SeOF2 (space group P1) by optB88-vdW => volume per atom 16 Å³ per atom; vs experiment: SeOF2 (Pca21): volume = 16.44 Å³/atom (diffraction)
hexagonal GdCuO₂ (space group No. 194), pressurized to 4.5 GPa by r²SCAN => volume per atom 15 Å³ per atom
Li2Lu2STe3 (space group C2) by r²SCAN => volume per atom 33 Å³ per atom
SrIrGa3 (space group I4mm) by r²SCAN => volume per atom 20 Å³ per atom
tetragonal Sr₂MnO₂Cl₂ (space group No. 139), [001] axis strained uniaxially by -1.6% by PET-OMat-S (machine-learned potential) => volume per atom 19 Å³ per atom
Pb3SnSe3Te (space group R3m), -3% biaxial strain in the (0001) plane by r²SCAN (remark: doubtful: the cell's symmetry or starting geometry may have kept it from a lower structure) => volume per atom 29 Å³ per atom
orthorhombic TaMo₂Pt (space group No. 40) by r²SCAN => volume per atom 16 Å³ per atom
CsN3 (space group P4/mmm) by PET-OMat-S (machine-learned potential) => volume per atom 24 Å³ per atom
rhombohedral In₄GaN₂Sb₃ (space group No. 160) by PBEsol => volume per atom 25 Å³ per atom
LaScAl2 (space group P4/mmm) by BEEF-vdW => volume per atom 23 Å³ per atom
orthorhombic GeSi₂ (space group No. 44) by r²SCAN => volume per atom 21 Å³ per atom
TiN (space group P63/mmc), started as NiAs type by LDA => volume per atom 9 Å³ per atom; vs experiment: TiN (Fm-3m): volume = 9.51 Å³/atom (diffraction)